NH3/Ir(111), A = 1.03 nm² | rev-vdW-DF2 (remark: at best metastable in rev-vdW-DF2) | average binding energy per adsorbate at 6.8 per nm², with negative meaning bound -0.68 eV
hydroxyl-covered (0001) face of alpha-Al2O3 with 15.3 bridged OH groups/nm², band of the antisymmetric C-H stretch of CH3 bonded to Si (6 modes per cell) at the reacting site after the step O-H* + SiMe3Cl → O-SiMe3* + HCl, simulation cell of 1.4 nm² | HSE06-D3(BJ) (remark: such values missed their lab check in r2SCAN+rVV10; the product may have lower forms) | intensity-weighted harmonic frequency ΣI_iω_i/ΣI_i 3116 1/cm
wz-AlN:Ca,Ta with 25% Ca and 12.5% Ta as percentages of all cation sites, 0 GPa, Al30Ca12Ta6N48 quasirandom supercell, single configuration, one polar domain | r2SCAN (remark: not checked against measurements) | piezoelectric stress coefficient e33 1.97 C m⁻² | piezoelectric stress coefficient e31 -0.40 C m⁻² | piezoelectric stress coefficient e15 -0.28 C m⁻² | effective piezoelectric stress coefficient e31,f of a clamped film -1.82 C m⁻²
w-AlN, vacancy on the Al sublattice (VAl), charge -1, spin 1, about Cs symmetry, nucleus: Al with 4 N at 1.87 to 1.89 Å, 1.87 Å from the atom with the most spin, mean of 2 alike | DD-PBE0 on HSE06 geometries | quadrupole coupling constant CQ(²⁷Al) -3.73 MHz | integrated spin magnetization in the atom's Voronoi volume 0.000 electrons
V2N [P-31m], Ru on N's site, the lowest of the inequivalent sites, rich limits set by the pure elements or spontaneous vacancies, ignoring other compounds | r2SCAN (remark: not checked against measurements) | defect formation energy of dissolved Ru, V-rich chemical potentials, bulk Ru reference 3.34 eV | defect formation energy of dissolved Ru, N-rich chemical potentials, bulk Ru reference 6.63 eV
TiN(111) with a full NH adlayer extending the nitrogen sublattice, Hf atom (in Cl3Hf; bonded to 3 Cl, and to 3 N of the surface) of the adsorbed product of the step N-H* + HfCl4 → N-HfCl3* + HCl, coverage 1.08 × 10¹⁴ cm⁻² | PBEsol ΔSCF on r2SCAN+rVV10 geometries (remark: not checked against measurements; an idealized termination; the product may have lower forms; less sure for a transition metal in a compound) | Hf 4f7/2 binding energy shift relative to Hf bonded to 4 Cl in gas-phase HfCl4, with the work function of the adsorbate-free surface added -5.53 eV
β-Sn (433) twin boundary | r2SCAN (remark: r2SCAN puts another bulk phase lower; a lower structure may exist; may depend on the cell's size; the boundary is a wide layer) | distance from the centre of the largest interstitial void to the nearest atomic nucleus 2.75 Å
O atom elimination from Mo(O)H upon gas-phase electron capture to leave the MoH⁻ anion | B2GP-PLYP-D3(BJ)//ωB97X-D3(BJ) (remark: not checked against measurements; a ground state's spin is unsure; spin-contaminated) | thermochemical threshold at 0 K 5.66 eV
Mo(110) with half a monolayer of O adsorbed at three-fold hollows in a (2×1) pattern, C atom (in CO; bonded to O, and to 2 Mo of the surface) of reacted tricarbonyl(1,3-cyclohexadiene)ruthenium (split into C8H8O2Ru (on Mo and O) and CO (on Mo)), coverage 0.89 × 10¹⁴ cm⁻² | RPBE ΔSCF on r2SCAN+rVV10 geometries (remark: not checked against measurements; other products may be lower) | core-level C 1s binding-energy shift (relative to C bonded to O and Ru in gaseous Ru(chd)(CO)3, after adding the adsorbate-free surface's work function) -2.65 eV
B2 YCd | PBEsol | unit-cell edge length a 3.690 Å [expt.: a = 3.719 Å (diffraction)]
AlCl3 adsorbed on hydroxylated anatase TiO2(001), with 4.7 terminal OH per nm², coverage 0.78 per nm², intact | rev-vdW-DF2//r2SCAN+rVV10 (remark: not checked against measurements; the real surface's reconstruction is left out; counts from the monomer, though the vapour can be largely dimers) | adsorption energy (negative if bound) -2.00 eV
the product complex of the gas-phase protolysis CoCp(CO)2 + CH3OH → Co(CH3O)(CO)2 + CpH, singlet | ωB97X-D3(BJ) | S_rel (298 K, 1 bar, separated reactants as zero) -174.6 J/(mol K) | Hirshfeld fragment charge (first reactant) 0.27 e
monoclinic HfO2 [P2_1/c, no. 14], Be substituting for Hf (BeHf), spin state with total moment 1 μB for defect charge -1 and 0 μB for defect charge -2 | HISS (remark: it has rearranged away from the named sites; one charge is never the lowest (negative U); the host also self-traps holes; such values missed their lab check) | Eem for hole capture at q = -2 (vertical, if radiative) 0.12 eV | vertical photoionisation energy for hole release from charge state -1 3.02 eV
pristine (100) facet of Cu, ordered monolayer of the carboxylic acid C9H18O2 (R-COOH → RCOO* + ½ H2, R = octyl), surface density 5.26 molecules per nm², 2 in each cell | r2SCAN+rVV10 on rev-vdW-DF2 geometries (remark: this kind of calculation missed its lab check; such changes were mostly too negative) | work function shift ΔΦ on coating -0.84 eV
the gas-phase dissociative ionization e⁻ + TeO3 → TeO2⁺ + O + 2 e⁻ | PBE0-D3(BJ)//ωB97X-D3(BJ) (remark: not checked against measurements) | thermochemical threshold at 0 K 12.42 eV
gamma''-NbNi3, structure optimized with r2SCAN | r2SCAN + Boltzmann transport with a constant mean free path (remark: this method missed its lab check) | ordinary low-field Hall coefficient RH for B ∥ a at 295 K (negative for electrons) 1.05 ×10⁻¹⁰ m³/C | ordinary weak-field Hall coefficient at 295 K with the field along the c axis (negative for electron-like carriers) 0.659 ×10⁻¹⁰ m³/C | directional mean of the ordinary Hall coefficient for ωcτ ≪ 1 at 295 K (RH < 0 for electrons) 0.919 ×10⁻¹⁰ m³/C